Simulation summary

[GGA-PBEsol] AuIn₃ (I4/mmm, No. 139): average volume per atom = 22 A^3/atom
[GGA-PBE] W₂GeSi₃ (Cmmm, No. 65), -2% uniaxial strain parallel to [100]: average DOS within approximately ±0.4 eV of the Fermi level = 0.175 states/eV per atom
[r²SCAN] Ca₂FeAl₂O₆ (P1, No. 1): maximum site-projected spin moment = 3.430 μ_B
[HSE06] InN: calculated lowest direct band-gap energy E_dir = 0.536 eV; vs experiment: band gap 0.7 eV (photoluminescence)
[GGA-PBE] SnGe₃SeTe₃ (Cm, No. 8), biaxial ε∥ = -2%, (001) plane: strain energy per atom = 6.778 meV/atom, average in-plane stress (tensile positive) = -1.914 GPa
[GGA-PBEsol] CoAg (P-6m2, No. 187), biaxial ε∥ = -3%, (11-20) plane: cell length a = 2.630 Å, lattice constant c = 4.341 Å, ρ = 10.32 g cm⁻³, mean distance to the closest neighbouring atom = 2.630 Å, shortest bond length from Co to its first coordination sphere = 2.630 Å, maximum first-shell Co–neighbour separation r_max = 2.762 Å
[GGA-PBE] CoPdCu (P3m1, No. 156): ΔHf = 0.1 eV per atom
[SCAN] LiTi3Se6 (P-3m1), +2.4% biaxial strain in the (0001) plane: calculated band gap Eg = 0.0 eV